Computed values

ordered Hg0.5Zn0.5F2 in I41/amd
functional: GGA-PBE
formation energy: -1.7 eV per atom

GaSc5Y2N8 in P4/mmm, (001) biaxial strain, ε = +2%
functional: r²SCAN
volume: 12 Å³ per atom

WSeTe, sheet
functional: GGA-PBEsol
mean in-plane Young's modulus of the sheet: 110.7 N/m

Ti2N2O in Cmc21
functional: GGA-PBE
mean electron effective mass: 0.94 electron masses

ordered Sc0.5Al0.5N in P3m1, at the lattice parameters of InAlN2
functional: WC
theoretical smallest direct gap: 2.884 eV

ordered W0.75Mo0.25O3 in I4mm, (100) biaxial strain, ε = +1.5%
functional: GGA-PBEsol
energy relative to the unstrained cell: 7.693 meV/atom
mean in-plane stress, positive in tension: 5.995 GPa

VNiZn in Imm2
functional: GGA-PBE
formation energy: -0.1 eV per atom

siderite (FeCO3) in R-3c, +1% biaxial strain in the (11-20) plane
functional: r²SCAN
theoretical band gap: 0.0 eV

TiMnN2 in P63/mmc
functional: SevenNet-l3i5 (machine-learned potential)
remark: not the ground state
shear modulus (Hill average): 89.43 GPa
Young's modulus (Hill average): 240.1 GPa
elastic constant C11: 429.7 GPa
elastic constant C12: 206.0 GPa
elastic constant C13: 168.1 GPa
elastic constant C33: 357.4 GPa

cuprite Cu2O, +1% uniaxial deformation along [111]
functional: rigid-ion Morse (force field)
volume: 13 Å³ per atom
measured: unstrained Cu2O (Pn-3m): volume 12.97 Å³/atom (diffraction)

La2Si3O9 in P63/m
functional: HSE06@PBE
theoretical band gap: 6.8 eV

GaIn4Sb2As3 in R3m
functional: PET-OMat-S (machine-learned potential)
lowest optical phonon at the zone centre (negative if imaginary): 27.28 cm⁻¹

Cu5NiSn2 in Amm2, -3% biaxial strain in the (010) plane
functional: DFT-LDA
density of states within about 0.2 eV of the Fermi level: 0.385 states/eV per atom
mean in-plane stress, positive in tension: -5.682 GPa

Sn7Si5 in P3m1, -1.2% uniaxial deformation along [11-20]
functional: GGA-PBEsol
energy relative to the unstrained cell: 0.656 meV/atom
uniaxial stress, positive in tension: -0.650 GPa

MoHfN2 in P-3m1, (11-20) biaxial strain, ε = -0.8%
functional: GGA-PBEsol
density of states within about 0.2 eV of the Fermi level: 0.292 states/eV per atom
mean Fermi velocity: 3.771 10⁵ m/s

ordered Sn0.5Ge0.5O2 in Cmmm
functional: CHGNet 0.3.0 (machine-learned potential)
remark: without LO-TO splitting
highest zone-center phonon frequency: 734 cm⁻¹